{"compound": "NdOs2B2", "space_group": "Fddd, No. 70", "method": "PET-OMat, Reuss's bound at 300 K (on a structure that the potential relaxed and DFT didn't)", "KR (300 K, MLIP) [GPa]": 184}
{"compound": "LiPb2Br5", "space_group": "I4/mcm, No. 140", "method": "r2SCAN+rVV10", "remark": "without LO-TO splitting", "highest optical phonon frequency at Γ [cm^-1]": 368}
{"compound": "Nb2WHTe6", "space_group": "Cm, No. 8", "method": "r2SCAN with spin-orbit coupling", "average spin splitting at the Fermi level (r2SCAN) [meV]": 41}
{"compound": "Ga2Se5", "space_group": "P-1, No. 2", "method": "r2SCAN+D4", "volume [A^3/atom]": 26.0}
{"compound": "TlTaBr6", "space_group": "C2/c, No. 15", "method": "HSE06 hybrid DFT", "calculated E_gap [eV]": 2.66}
{"compound": "LuHfN2", "space_group": "R-3m, No. 166", "method": "r2SCAN meta-GGA", "minimum plasma energy over polarizations [eV]": 6.64, "planar-surface αs [%]": 25, "−Re(ε)/Im(ε) at a wavelength of 633 nm": 5.11, "R at 633 nm [%]": 87, "polarization contrast in reflectance at 633 nm [points]": 4, "median-to-maximum ratio of the plasma frequencies along the three principal axes": 0.97}
{"compound": "Li4MgSi2", "space_group": "R3m", "method": "r2SCAN meta-GGA", "enthalpy of formation [eV/atom]": -0.19}
{"compound": "ReOs", "space_group": "Pmma", "method": "r2SCAN meta-GGA", "total magnetic moment per atom [Bohr magnetons per atom]": 0.00}
{"compound": "Hg5P2Cl4", "space_group": "I-4", "method": "r2SCAN+rVV10", "volume [A^3/atom]": 29.3}
{"compound": "Zr2Be3Si", "space_group": "P-6m2, No. 187", "method": "r2SCAN meta-GGA", "density [g cm⁻³]": 4.70, "energy above the convex hull of competing phases [meV atom⁻¹]": 44, "total density of states (TDOS) at EF [per eV per atom]": 0.37}
{"compound": "C15 LaIr2", "expt.": "volume 18.92 Å³/atom (diffraction)", "method": "r2SCAN meta-GGA", "volume [A^3/atom]": 19.0}
{"compound": "Cs2NaAuS2", "space_group": "C2/m, No. 12", "method": "r2SCAN meta-GGA", "density [g cm⁻³]": 4.49, "energy above the convex hull of competing phases [meV atom⁻¹]": 88, "cohesive energy of the solid [eV/atom]": 2.99}
{"compound": "LuIrH", "space_group": "P4/mmm, No. 123", "method": "r2SCAN+rVV10", "total magnetic moment per atom [Bohr magnetons per atom]": 0.00}
{"compound": "GaF3", "space_group": "R-3c, No. 167", "system": "gap: HSE06, wavelength: 589, thickness: 500", "method": "r2SCAN with independent particles and HSE06's gap", "IPA optical dielectric constant": 2.12}
{"compound": "vacancy-ordered double perovskite Rb2SnBr6", "method": "r2SCAN+rVV10, with polar phonons by Feynman's polaron", "effective mass of the large electron polaron [m_0]": 0.581}
{"compound": "KBaInBr4", "space_group": "Cc", "method": "r2SCAN+rVV10", "volume [A^3/atom]": 33.4}
{"compound": "InS", "space_group": "Pbca", "expt.": "InS (Pnnm): volume 23.29 Å³/atom (diffraction)", "method": "r2SCAN meta-GGA", "volume [A^3/atom]": 26.0}
{"compound": "LaPd2Si2", "space_group": "I4/mmm", "system": "wavelength: 633, thickness: 10", "method": "PBEsol, from the optical spectrum", "Drude plasma frequency [eV]": 5.09}
{"compound": "MnCoCuGe2", "space_group": "Pmma, No. 51", "method": "r2SCAN meta-GGA", "total magnetic moment per atom [Bohr magnetons per atom]": 0.00}
{"compound": "K4Ti3O6F4", "space_group": "Fmm2", "method": "r2SCAN+rVV10", "total magnetic moment per atom [Bohr magnetons per atom]": 0.00}
{"compound": "Li2NiP2", "space_group": "P4/mbm, No. 127", "method": "r2SCAN meta-GGA", "calculated E_gap [eV]": 0.00}
{"compound": "half-Heusler TiIrSb", "method": "r2SCAN meta-GGA", "enthalpy of formation [eV/atom]": -0.94}
{"compound": "CaMoB4", "space_group": "P6/mmm, No. 191", "method": "r2SCAN meta-GGA", "r2SCAN square-wire resistivity ρ (w = 8 nm, T = 300 K) [micro-ohm cm]": 21.7}
{"compound": "KBiHgSe3", "space_group": "Cmcm, No. 63", "method": "r2SCAN+rVV10", "density [g cm⁻³]": 6.60, "energy above the convex hull of competing phases [meV atom⁻¹]": 42, "cohesive energy of the solid [eV/atom]": 2.71}
{"compound": "Li2ThCl6", "space_group": "P312", "method": "r2SCAN+rVV10", "volume [A^3/atom]": 24.1}
{"compound": "K2TiAs2O6", "space_group": "R-3m, No. 166", "method": "r2SCAN meta-GGA", "volume [A^3/atom]": 14.7}
{"compound": "RbNbS2", "space_group": "R3m, No. 160", "method": "r2SCAN+rVV10", "conduction-band density of states effective mass [m_0]": 2.33, "minimum directional electron effective mass [m_0]": 0.34, "energy of the next band above the CBM at the same k-point, relative to the CBM [eV]": 1.31, "hole DOS mass [m_0]": 0.49, "effective hole mass mh* along the direction of smallest mass [m_0]": 0.43, "largest principal effective mass of holes [m_0]": 0.57}
{"compound": "CuZn2GaS4", "space_group": "I-4", "method": "r2SCAN meta-GGA", "calculated E_gap [eV]": 1.61}
{"compound": "KSbTe2", "space_group": "P63/mmc, No. 194", "method": "HSE06 hybrid DFT", "calculated E_gap [eV]": 1.09}
{"compound": "scheelite-type SrMoO4", "method": "rev-vdW-DF2", "calculated E_gap [eV]": 3.66}
{"compound": "BaTl2Se", "space_group": "P4/mmm", "method": "r2SCAN+rVV10", "total magnetic moment per atom [Bohr magnetons per atom]": 0.00}
{"compound": "BOF", "space_group": "Pca21", "method": "HSE06 hybrid DFT", "calculated min. direct gap [eV]": 11.19}